Calculated properties

Task: estimate the BEEF-vdW result for the (110) surface of RhCu4Zn5 (P4/mmm) (6.3 Å film) (remark: doubtful: the cells may differ in a second way, such as a distortion that only some of them made, so their differences needn't come from the stated change).
Answer: workfunction 4.84 eV

Q: What does r2SCAN+SOC give for Cu₂Rh₂Zn₃ (#166)?
A: The N(E) within ~0.2 eV of EF is 0.417 states/eV per atom.

Q: What does HSE06 give for the Ag₂SrTe₂ (101̄1) surface (#164) (14.2 Å film)?
A: The ionization potential (IP) is 4.76 eV.

Q: What does HSE06 give for cubic perovskite strontium ferrate(IV) (#221)?
A: The calculated electronic band gap is 0.00 eV.
In the lab, SrFeO3 (Pm-3m) shows a band gap of 0.0 eV (film, ellipsometry).

Task: estimate the AM05 result for a neutral indium vacancy (VIn) (site 4 of 4) in ordered InP₀.₇₅As₀.₂₅ (#156) (32-atom cell, from the pure elements) (remark: doubtful: it includes the strain energy of another functional's geometry).
Answer: defect formation enthalpy ΔHf 3.93 eV

Q: What does SevenNet-l3i5 (machine-learned potential) give for Ag₂CoSc₃ (#65) (remark: without LO-TO splitting)?
A: The highest Γ-point phonon frequency is 239 cm-1.

Q: What does r2SCAN+rVV10 give for the InSnZn (1 1 0) surface (#216) (13.9 Å film) (remark: doubtful)?
A: The N(E) within ~0.2 eV of EF is 0.437 states/eV per atom.

Task: estimate the HSE06 result for the AlCuNiZr (1 1 0) surface (#216) (8.6 Å film).
Answer: N(E) within ~0.2 eV of EF 0.454 states/eV per atom